DFT results

Q: What does SevenNet-0 (machine-learned potential) give for N5Nb2Zr3 (R-3m) (remark: without LO-TO splitting)?
A: The highest Γ-point phonon frequency is 536 1/cm.

In the lab, InGaP2 (alloy, F-43m) shows a highest zone-centre phonon of 372 cm⁻¹ (infrared transmission).
Q: What does PET-MAD-S 1.6 (machine-learned potential) give for CuAu-ordered InGaP2 (P-4m2) (remark: without LO-TO splitting)?
A: The highest Γ-point phonon frequency is 341 1/cm.

Q: What does MACE-MPA-0 (machine-learned potential) give for ZrHf5C6 (C2/m) (remark: without LO-TO splitting)?
A: The highest Γ-point phonon frequency is 649 1/cm.

Q: What does SevenNet-l3i5+D3(BJ) (machine-learned potential) give for As4Ge3 (I-43d) (-0.8% biaxial strain in the (001) plane) (remark: without LO-TO splitting)?
A: The highest Γ-point phonon frequency is 236 1/cm.

Task: estimate the SevenNet-l3i5 (machine-learned potential) result for O5Sb2Si (Cmc21) (remark: without LO-TO splitting).
Answer: highest Γ-point phonon frequency 992 1/cm

Q: What does rigid-ion Morse (force field) give for GeO4Sn (Cmmm) (-3% biaxial strain in the (010) plane) (remark: without LO-TO splitting)?
A: The highest Γ-point phonon frequency is 993 1/cm.

Task: estimate the PBE+D3(BJ) result for CdI2-type platinum diselenide (+2.4% biaxial strain in the (0001) plane, other dimensions held) (remark: without LO-TO splitting).
Answer: highest Γ-point phonon frequency 209 1/cm

Q: What does MACE-MPA-0 (machine-learned potential) give for KScTi2O6 (P4/mmm) (remark: without LO-TO splitting)?
A: The highest Γ-point phonon frequency is 859 1/cm.

Task: estimate the PET-OMat-S+D3(BJ) (machine-learned potential) result for ZrSiTe (P4/nmm) (remark: without LO-TO splitting).
Answer: highest Γ-point phonon frequency 348 1/cm

Task: estimate the SevenNet-l3i5 (machine-learned potential) result for AlCo6Nb (P4/mmm) (remark: without LO-TO splitting).
Answer: highest Γ-point phonon frequency 273 1/cm

Task: estimate the DFT-PBE result for hcp Li (P63/mmc) (+5.4% shear strain between [11-20] and [1-100]) (remark: without LO-TO splitting).
Answer: highest Γ-point phonon frequency 318 1/cm

Task: estimate the PET-OMat-S (machine-learned potential) result for CoGaSn (I4mm) (remark: without LO-TO splitting).
Answer: highest Γ-point phonon frequency 182 1/cm

Q: What does DFT (LDA) give for Li2NbBiO6 (R3) (remark: without LO-TO splitting)?
A: The highest Γ-point phonon frequency is 728 1/cm.

Q: What does MACE-MPA-0 (machine-learned potential) give for Ni3Cu3Sn2 (R-3m) (remark: without LO-TO splitting)?
A: The highest Γ-point phonon frequency is 201 1/cm.

In experiments on unstrained SnO2 (rutile, P42/mnm), the highest zone-centre phonon is 779.2 cm⁻¹ (powder, Raman).
Q: What does MACE-MPA-0 (machine-learned potential) give for rutile SnO2 (P42/mnm) (-1% biaxial strain in the (001) plane) (remark: without LO-TO splitting)?
A: The highest Γ-point phonon frequency is 724 1/cm.

Task: estimate the SevenNet-l3i5 (machine-learned potential) result for Cr2N3V (R32) (remark: without LO-TO splitting).
Answer: highest Γ-point phonon frequency 612 1/cm

Task: estimate the DFT-PBEsol result for CdInAlO4 (R3m) (-0.75% biaxial strain in the (0001) plane) (remark: without LO-TO splitting).
Answer: highest Γ-point phonon frequency 669 1/cm

Task: estimate the PET-MAD-S 1.6 (machine-learned potential) result for CHfSiSn (P3m1) (remark: without LO-TO splitting).
Answer: highest Γ-point phonon frequency 843 1/cm

In the lab, BN (F-43m) shows a highest zone-centre phonon of 1056 cm⁻¹ (zinc blende (cubic), Raman scattering).
Task: estimate the CHGNet 0.3.0 (machine-learned potential) result for zinc blende boron nitride (remark: without LO-TO splitting).
Answer: highest Γ-point phonon frequency 767 1/cm

Task: estimate the PET-MAD-S 1.6 (machine-learned potential) result for PtSiTi (Pnma) (remark: without LO-TO splitting).
Answer: highest Γ-point phonon frequency 429 1/cm

Experiment gives unstrained KNbO3 (cubic, Pm-3m) a highest zone-centre phonon of 826 cm⁻¹ (710 K, LO3 mode, IR reflectance).
Q: What does DFT-PBEsol give for cubic perovskite potassium niobium oxide (+2% biaxial strain in the (001) plane) (remark: without LO-TO splitting)?
A: The highest Γ-point phonon frequency is 487 1/cm.

Q: What does DFT-PBE give for Al3AsP2 (P3m1) (+0.5% uniaxial strain along [0001]) (remark: without LO-TO splitting)?
A: The highest Γ-point phonon frequency is 452 1/cm.

In the lab, unstrained NiS (R3m) shows a highest zone-centre phonon of 370 cm⁻¹ (Raman).
Q: What does PET-OMat-S (machine-learned potential) give for alpha-NiS (P63/mmc) (+1.2% biaxial strain in the (0001) plane) (remark: without LO-TO splitting)?
A: The highest Γ-point phonon frequency is 272 1/cm.

Task: estimate the SevenNet-l3i5 (machine-learned potential) result for HfZrO4 (HZO) (P-4m2) (remark: without LO-TO splitting).
Answer: highest Γ-point phonon frequency 653 1/cm

Task: estimate the PET-MAD-S 1.6 (machine-learned potential) result for C6Si5Sn (Pm) (remark: without LO-TO splitting).
Answer: highest Γ-point phonon frequency 891 1/cm

Task: estimate the SevenNet-l3i5 (machine-learned potential) result for Hg5Se2Te3 (R3m) (+3% biaxial strain in the (001) plane) (remark: without LO-TO splitting).
Answer: highest Γ-point phonon frequency 147 1/cm

Q: What does PET-MAD-S 1.6 (machine-learned potential) give for AlInSb2 (P-4m2) (-0.5% uniaxial strain along [100]) (remark: without LO-TO splitting)?
A: The highest Γ-point phonon frequency is 309 1/cm.

Task: estimate the MACE-MPA-0 (machine-learned potential) result for SrAl2TiO6 (P4/mmm) (remark: without LO-TO splitting).
Answer: highest Γ-point phonon frequency 875 1/cm

As measured, unstrained BaZrO3 (cubic perovskite, Pm-3m) has a highest zone-centre phonon of 516 cm⁻¹ (single crystal, infrared reflectivity with Kramers-Kronig analysis).
Task: estimate the rigid-ion Morse (force field) result for BaZrO3 (BZO) (I4/mcm) (-1.5% uniaxial strain along [001], other dimensions held) (remark: doubtful: the result may have an error that comes from the set-up or the analysis; without LO-TO splitting).
Answer: highest Γ-point phonon frequency 899 1/cm

Task: estimate the DFT-r2SCAN result for In3AlP3Sb (Amm2) (remark: without LO-TO splitting).
Answer: highest Γ-point phonon frequency 410 1/cm

Task: estimate the PET-OMat-S (machine-learned potential) result for Bi3InSc2 (P-6m2) (remark: without LO-TO splitting).
Answer: highest Γ-point phonon frequency 198 1/cm

Q: What does DFT-PBEsol give for GeSi9 (I-4) (remark: without LO-TO splitting)?
A: The highest Γ-point phonon frequency is 502 1/cm.